First-principles data

r2SCAN+SOC run on titanium niobium phosphate (TiNb(PO4)3) in R3c, #161, positive charge carriers (holes) (remark: The holes are so heavy that they may hop rather than move in bands, which the calculation assumes) finished: peak τ-scaled power factor σS²/τ at room temperature = 8.9 ×10¹⁰ W/(m K² s), peak τ-scaled power factor σS²/τ at 600 K = 11 ×10¹⁰ W/(m K² s), peak τ-scaled power factor σS²/τ at 900 K = 12 ×10¹⁰ W/(m K² s)
r2SCAN+rVV10 run on chalcopyrite cadmium germanium diarsenide (remark: without LO-TO splitting) finished: top zone-centre optical mode = 266 cm-1 [lab value: highest zone-centre phonon = 273.7 cm⁻¹ (room-temperature micro-Raman)]
HSE06 hybrid DFT run on LaLuO3 in R-3c finished: optical dielectric constant = 4.10, refractive index (RI) = 2.03, optical birefringence = 0.108, sub-bandgap reflectance = 0.115, α_el = 8.94 Å³ per formula unit
r2SCAN+rVV10 run on dipotassium tritelluride (K2Te3) in Pnma, #62, for T = 300 K finished: 50% quantile of the κ_L-weighted phonon frequency distribution for a 100 nm grain size = 27 cm-1, 90% quantile of the κ_L-weighted phonon frequency distribution for a 100 nm grain size = 59 cm-1